LiSr3IrO6 [R-3c], +0.5% biaxial strain in the (0001) plane | CHGNet 0.3.0 (machine-learned potential) | volume 14 Å3/atom
LaCo2As4 [Fddd] | DFT-PBE | formation energy from the elements -0.4 eV per atom
Y5InN6 [C2/m] | DFT-PBE | hole effective mass mh* harmonically averaged over directions 0.516 m_0
ZrSi7C8 [P3m1], constrained to the GeSi7C8 lattice | HSE06@PBE | calculated minimum vertical band gap 1.911 eV
ordered Hf0.5Ti0.5O2 [P-4m2], constrained to the HfSnO4 lattice | DFT-PBEsol (remark: doubtful) | electron effective mass 1.10 m_0
alpha′-AlH3 | DFT-PBEsol | calculated bandgap energy 2.7 eV [lab value: AlH3 (R-3c): optical gap = 3.72 eV (powder, UV-vis diffuse reflectance absorption edge)]
VF2 [P42/mnm], +0.5% biaxial strain parallel to (001) | MACE-MPA-0 (machine-learned potential) (remark: without LO-TO splitting) | highest optical phonon frequency at Γ 420 cm-1
kesterite Cu2HgSnSe4, +1% biaxial strain parallel to (001) | PBEsol+D3(BJ) | volume 24 Å3/atom [lab value: unstrained Cu2HgSnSe4 (I-42m): volume = 24.25 Å³/atom (diffraction)]
SSeI4 [Cmmm] | PBE0@PBE | calculated minimum vertical band gap 2.183 eV
Ti3VO6 [Pm], ε_[010] = +1%, uniaxial | PET-OMat-S (machine-learned potential) (remark: doubtful: it relaxed to a cell whose proportions differ from the given one's by over 8%) | volume 12 Å3/atom
SnPb3Ge4 [P-43m] | MACE-MPA-0 (machine-learned potential) | B0 32 GPa
ordered CdSe0.25Te0.75 [P3m1], +1% biaxial strain parallel to (0001) | DFT-PBE | volume 35 Å3/atom